crystal & symmetry & system & observed & theory & remark & top zone-centre optical mode [cm^-1] \\
\hline
orthorhombic ordered SrZn$_2$Al$_{0.5}$Ga$_{0.5}$Ge & Amm2 & - & - & r²SCAN & without LO-TO splitting & 320 \\
rhombohedral lithium iridium bismuth oxide (LiIrBi$_2$O$_6$) & R3 & under biaxial strain of -2.4% in the (11-20) plane & - & PBEsol & without LO-TO splitting & 639 \\
rhombohedral Sc$_2$GeSe & R-3m & - & - & r²SCAN & without LO-TO splitting & 261 \\
tetragonal B$_5$N$_2$P$_2$As & I-4m2 & pressure: 7.5 GPa & - & PET-OMat-S (machine-learned potential) & without LO-TO splitting & 944 \\
rhombohedral magnesium selenide & R3m & [1-100] axis strained by +3%, remaining dimensions unchanged & - & r²SCAN & without LO-TO splitting & 304 \\
monoclinic lanthanum scandium indium nitride (LaScIn$_2$N$_4$) & C2/m & - & - & r²SCAN & without LO-TO splitting & 575 \\
tetragonal sulphur dioxide & P4$_2$/mbc & - & SO2 (Aea2): highest zone-centre phonon 1322 cm⁻¹ (infrared absorption) & HSE06+D3(BJ) & without LO-TO splitting & 1300 \\
orthorhombic Ca$_2$MgCo$_2$ intermetallic & Immm & cell parameters taken from Ca$_2$MgRh$_2$ & - & r²SCAN & doubtful; without LO-TO splitting & 234 \\
cubic barium iron oxide (BaFeO$_3$) & Pm-3m & -2.25% biaxial strain in (001), no Poisson relaxation & - & PBEsol & without LO-TO splitting & 500 \\
Mn2Co3Al & Cmmm & - & - & HSEsol & doubtful; without LO-TO splitting & 366 \\
orthorhombic molybdenum indium oxide (MoInO$_4$) & Cmmm & - & - & r²SCAN & without LO-TO splitting & 799 \\
TiTaCu & P4/nmm & at 9 GPa & - & r²SCAN & without LO-TO splitting & 281 \\
rhombohedral Li$_2$RbSbBr$_6$ & R-3 & under biaxial strain of +1.6% in the (0001) plane & - & vdW-DF-cx & without LO-TO splitting & 295 \\
tetragonal NbZn$_2$Ga intermetallic & P4/mmm & uniaxially strained by -0.75% along [100] & - & PBEsol & without LO-TO splitting & 257 \\
rhombohedral Al$_6$BP$_7$ & R3m & - & - & PBEsol & without LO-TO splitting & 704 \\
rhombohedral Hg$_7$S$_4$Se$_3$ & R3m & - & - & PET-OMat-S (machine-learned potential) & without LO-TO splitting & 257 \\
hexagonal titanium niobium aluminum carbide (TiNbAlC) & P6$_3$mc & - & - & PBEsol & without LO-TO splitting & 660 \\
alpha-oxygen & - & pressure: 3 GPa & - & sX-LDA & without LO-TO splitting & 1837 \\
hexagonal MoNi$_2$ intermetallic & P6/mmm & - & - & EAM (force field) & without LO-TO splitting & 259 \\
rhombohedral potassium azide & R-3m & - & KN3 (I4/mcm): highest zone-centre phonon 2002 cm⁻¹ (infrared) & WC & without LO-TO splitting & 2069 \\
rhombohedral scandium yttrium aluminum nitride (Sc$_2$YAl$_2$N$_5$) & R3m & - & - & PET-OMAD-S (machine-learned potential) & without LO-TO splitting & 703 \\
hexagonal lanthanum platinum palladium phosphide (La$_2$PtPdP$_2$) & P-6m2 & under biaxial strain of -2% in the (0001) plane & - & HSE06 & without LO-TO splitting & 310 \\
WMoIrRu & Pmmm & - & - & PET-OMat-S (machine-learned potential) & without LO-TO splitting & 192 \\
tetragonal CdBeSi$_2$As$_4$ & I-4 & uniaxially strained by -2.25% along [001] & - & HSE06 & without LO-TO splitting & 480 \\
cubic NbTi$_2$ intermetallic & Fd-3m & - & - & PBEsol & without LO-TO splitting & 347 \\
D022 trinickel aluminide & - & - & - & r²SCAN & without LO-TO splitting & 348 \\
Al3As2Sb & P3m1 & - & - & r²SCAN & without LO-TO splitting & 375 \\
MgZnHg2S4 & I-42m & on the lattice of MgCdHg2S4 & - & PET-OMAD-S (machine-learned potential) & without LO-TO splitting & 293 \\
orthorhombic rubidium thallium iodide (Rb$_2$TlI$_3$) & Immm & - & - & HSE06 & without LO-TO splitting & 80 \\
rhombohedral rubidium gold iodide (Rb$_2$AuI) & R-3m & - & - & GAM & without LO-TO splitting & 80 \\
monoclinic ClBr & P2$_1$/c & - & - & rVV10 & without LO-TO splitting & 332 \\
tetragonal Y$_3$Co$_2$Ga intermetallic & P4/mmm & cell parameters taken from Sc$_3$Co$_2$Ga & - & HSE06 & without LO-TO splitting & 231 \\